First-principles data

According to r2SCAN+rVV10, LiF (space group Fm-3m) has an average volume per atom of 7.8 Å³ per atom. In experiments on it, the volume is 8.17 Å³/atom (diffraction).

At the r²SCAN level, Ti₉PbSi₂C₆ (space group P3̄m1) shows a calculated band gap of 0.00 eV.

At the r2SCAN+rVV10 level, Pt₂SnVSe₆ (space group Pm) (remark: the magnetic order is undecided) shows a largest local moment of 1.61 μ_B, a saturation magnetisation μ_0M_s of 0.07 T, an unsigned degree of spin polarisation at EF of 54 % and an energy by which FM order is favored over the best competing order of 0.0 meV per magnetic atom.

According to r²SCAN, PrYCr₄Si₄ (space group P4/mmm) has a modulus of rigidity of 70 GPa and a modulus of elasticity of 170 GPa.

At the r2SCAN+U level, CuMnO₃ (space group Imm2) shows a magnetic moment of 0.40 μB per atom.

At the r2SCAN+U level, FeSc₄SbO₁₀ (space group Pm) shows a largest local moment of 3.88 μ_B, a saturation magnetisation μ_0M_s of 0.00 T and an energy by which FM order is favored over the best competing order of -151 meV per magnetic atom.

According to r²SCAN, Y₂FeSn₄ (space group Amm2) has a formation energy per atom of -0.43 eV/atom.

At the r²SCAN level, SrMoFe (space group P4/nmm) shows an average volume per atom of 26.3 Å³ per atom.

According to HSE06, Pb₂ScOsO₆ (space group C2/m) has a calculated band gap of 1.50 eV.

According to r²SCAN, ordered Sn₀.₂₅Ge₀.₂₅Si₀.₅ (space group P6₃mc) has a formation energy per atom of 0.11 eV/atom.

At the G0W0@HSE06 with spin-orbit coupling level, half-Heusler yttrium platinum bismuthide (start: HSE06) shows a classification margin from one-shot GW of 0.93 eV and an E_inv (G0W0, negative for inverted bands) of -0.93 eV.

At the r²SCAN level, TaPt (space group Pmma) (remark: the magnetic order is undecided) shows a magnetic moment of 0.00 μB per atom.